Within PBEsol+DMFT, MgCu₄Te₂Se₃ in #1 is found to have a computed E_gap of 0.00 eV.
Within optPBE-vdW, ZnSiS3 in R-3 is found to have a computed E_gap of 1.84 eV.
Within PET-OMat-S (machine-learned potential), Ag₂ZnGeSe₄ in #121 is found to have a minimum optical phonon frequency ω_min at the Γ point (imaginary modes negative) of 37.07 cm-1.
Within DFT (r2SCAN), CdZn₂S₂Se in #119 is found to have a D_calc of 4.756 g cm⁻³, an avg. NN distance rNN of 2.402 angstrom, a cell length a of 3.973 angstrom, a unit-cell parameter c of 17.09 angstrom and an average Cd-site bond length (4 nearest neighbors) of 2.534 angstrom.
In experiments on BaZrN2 (P4/nmm), the smallest direct gap is 1.99 eV (298 K, diffuse reflectance). BaZrN2 in P4/nmm was studied in DFT (PBEsol), where its computed minimum direct band gap equals 0.946 eV.
Within rev-vdW-DF2, FeAu₂Rh in #119 (under 4 GPa) is found to have an average volume per atom of 15.0 Å³ per atom.
Ga6P2As3Sb in P-4m2 was studied in DFT (PBEsol), where its minimum optical phonon frequency ω_min at the Γ point (imaginary modes negative) equals 45.44 cm-1.
Within r²SCAN-L, MgZrAg in #129 (remark: doubtful: it includes the strain energy of another functional's geometry) is found to have a formation energy per atom of -0.11 eV atom⁻¹.
Within DD-RSH-CAM, Lu₂HfO₅ in #15 is found to have a computed E_gap of 7.67 eV.
Within SevenNet-0 (machine-learned potential), rock-salt ScSe in #225 is found to have a formation energy per atom of -1.64 eV atom⁻¹.
Y₃Zn₂CdIn₆ in #12 was studied in TM (remark: doubtful: it includes the strain energy of another functional's geometry), where its formation energy per atom equals -0.44 eV atom⁻¹.
Within SCAN+rVV10, In₅AlAs₂Sb₄ in #156 (ε_biax = +1% in the (0001) plane) is found to have an average volume per atom of 31.8 Å³ per atom.
In₂GaP₃ in #156 (ε_biax = -0.75% in the (0001) plane) was studied in PET-OMat-S (machine-learned potential), where its energy relative to the unstrained structure equals 1.178 meV per atom and its average in-plane stress (tensile positive) equals -1.036 GPa.
Sc₂CuAl₃ in #8 was studied in DFT (PBEsol), where its minimum optical phonon frequency ω_min at the Γ point (imaginary modes negative) equals 74.64 cm-1, its electron-phonon coupling parameter equals 0.463 and its electron mean free path (EMFP) at 300 K equals 4.638 nm.
Zr₂Si₃ in #43 was studied in PET-OMAD-S (machine-learned potential) (remark: without LO-TO splitting), where its highest optical phonon frequency at Γ equals 367 cm-1.
When WS2 (R3m) at ambient pressure is measured, the volume is 17.74 Å³/atom (diffraction). 3R-WS₂ (under 3 GPa) was studied in r²SCAN+D3(BJ), where its average volume per atom equals 17.0 Å³ per atom.
Within DFT (LDA), CdZnTe₂ in #8 is found to have a formation energy per atom of -0.39 eV atom⁻¹.
Within HSEsol, Ru₂Rh in #187 is found to have an average volume per atom of 13.0 Å³ per atom.
Within MACE-MPA-0 (machine-learned potential), LiZn2GaS4 in I-42m is found to have a shear modulus (VRH average) of 27.88 GPa, a Hill-averaged Young's modulus of 72.28 GPa, an elastic modulus C11 of 81.09 GPa, an elastic modulus C12 of 45.46 GPa, an elastic modulus C13 of 50.08 GPa and an elastic modulus C33 of 79.68 GPa.
IrNi₂ZnB in #123 was studied in PET-OMat-S (machine-learned potential), where its bulk modulus K equals 193 GPa.
BeCuAgSnTe4 in I-4 was studied in r²SCAN+SOC (remark: doubtful: the gap is so narrow that the bands may be crossed or inverted), where its computed E_gap equals 0.07 eV.
Mg2ZnAs2 in P3m1 (-1.5% biaxial strain in the (0001) plane) was studied in DFT (PBEsol), where its minimum optical phonon frequency ω_min at the Γ point (imaginary modes negative) equals 94.32 cm-1, its lattice thermal conductivity (κxx + κyy + κzz)/3 at 300 K equals 2.283 W/mK, its in-plane (⊥ c) lattice thermal conductivity at 300 K equals 2.639 W/mK, its κL,c(300 K) equals 1.571 W/mK and its direction-averaged lattice contribution to the thermal conductivity at 300 K with every element isotopically pure equals 2.308 W/mK.
Sr₄SbAs₃H₄ in #8 was studied in ωB97X, where its computed E_gap equals 5.19 eV.
BaFeAsO6 in P312 was studied in DFT (r2SCAN) (remark: not the ground state), where its magnetic moment equals 0.33 μB per atom.